Crystal  Space group  System  Theory  Result  observed
UCdO4  R-3m, #166  +4.5% biaxial strain in the (0001) plane, other dimensions held  PBEsol  lowest optical phonon at the zone centre (negative if imaginary) 62.63 cm⁻¹; mean electronic relative permittivity 7.265; long-wavelength refractive index (mean over directions) 2.695; birefringence (extraordinary less ordinary index) -0.300  -
Hf2InN  R-3m, #166  -  PET-OMat-S (machine-learned potential)  lowest optical phonon at the zone centre (negative if imaginary) 82.16 cm⁻¹  -
Zr4TiC4  I4/m, #87  -  PET-OMat-S (machine-learned potential)  lowest optical phonon at the zone centre (negative if imaginary) 204.5 cm⁻¹  -
W5Ir  Cmmm  -  SevenNet-l3i5 (machine-learned potential)  lowest optical phonon at the zone centre (negative if imaginary) 50.68 cm⁻¹  -
CdPb2Br6  R-3m, #166  -  rVV10  lowest optical phonon at the zone centre (negative if imaginary) 16.35 cm⁻¹  -
CuInSn2O6  R3, #146  -  MACE-MPA-0 (machine-learned potential)  lowest optical phonon at the zone centre (negative if imaginary) 79.01 cm⁻¹  -
Na2InH5  P4/mmm, #123  -  N12  lowest optical phonon at the zone centre (negative if imaginary) -560.4 cm⁻¹  -
Ti5MoFe6  Immm, #71  -  SevenNet-l3i5 (machine-learned potential)  lowest optical phonon at the zone centre (negative if imaginary) 103.8 cm⁻¹  -
Ni6AlGaSi4  P6/mmm, #191  -  HISS  lowest optical phonon at the zone centre (negative if imaginary) 95.51 cm⁻¹  -
RbCaSbBr6  P312, #149  -  PBEsol  lowest optical phonon at the zone centre (negative if imaginary) 18.21 cm⁻¹; mean electronic relative permittivity 3.412; long-wavelength refractive index (mean over directions) 1.847; birefringence (extraordinary less ordinary index) -0.149  -
C5H7F2N5  Pnma, #62  -  SevenNet-0+D3(BJ) (machine-learned potential)  lowest optical phonon at the zone centre (negative if imaginary) 21.73 cm⁻¹  -
Zr6CuTe2  P-62m, #189  -  PET-MAD-S 1.6 (machine-learned potential)  lowest optical phonon at the zone centre (negative if imaginary) 99.26 cm⁻¹  -
Au5Cu4Ge2Sb  P3m1  -  PET-OMat-S (machine-learned potential)  lowest optical phonon at the zone centre (negative if imaginary) 16.78 cm⁻¹  -
hcp elemental magnesium  P6_3/mmc, #194  +1% biaxial strain in the (0001) plane  PET-OMat-S (machine-learned potential)  lowest optical phonon at the zone centre (negative if imaginary) 132.0 cm⁻¹  -
C4H8I4Sn  P-421c  at 6 GPa  rVV10  lowest optical phonon at the zone centre (negative if imaginary) -37.38 cm⁻¹  -
Ca4BiSe2Cl  I4/mmm, #139  -  MACE-MPA-0 (machine-learned potential)  lowest optical phonon at the zone centre (negative if imaginary) 59.33 cm⁻¹  -
Ag4Ga4S6TeSe  P1  -  PET-MAD-S 1.6 (machine-learned potential)  lowest optical phonon at the zone centre (negative if imaginary) 24.63 cm⁻¹  -
ZrCoNi  Cmcm, #63  -  MACE-MPA-0 (machine-learned potential)  lowest optical phonon at the zone centre (negative if imaginary) 111.1 cm⁻¹  -
germanium(IV) oxide  P6_322, #182  -  PBEsol  lowest optical phonon at the zone centre (negative if imaginary) -95.11 cm⁻¹; mean electronic relative permittivity 2.642; long-wavelength refractive index (mean over directions) 1.625; birefringence (extraordinary less ordinary index) 0.008  GeO2 (P42/mnm): electronic permittivity 4.1 (in the basal plane); GeO2 (hexagonal, P3121): size of the birefringence 0.04; GeO2 (quartz, P3121): refractive index 1.735
BaScAuTe3  Cmcm, #63  -  PBEsol  lowest optical phonon at the zone centre (negative if imaginary) -30.85 cm⁻¹  -
Pd5Li2Sb  I4/mmm, #139  -  PET-OMat-S (machine-learned potential)  lowest optical phonon at the zone centre (negative if imaginary) 79.61 cm⁻¹  -
Ni5In3  Cmmm, #65  -  PBEsol  lowest optical phonon at the zone centre (negative if imaginary) 74.44 cm⁻¹  -
Pd3Cu2  R-3m, #166  -  PBEsol  lowest optical phonon at the zone centre (negative if imaginary) 61.39 cm⁻¹  -
Y3Pd2Zn4  C2/m  -  PET-OMAD-S (machine-learned potential)  lowest optical phonon at the zone centre (negative if imaginary) 29.49 cm⁻¹  -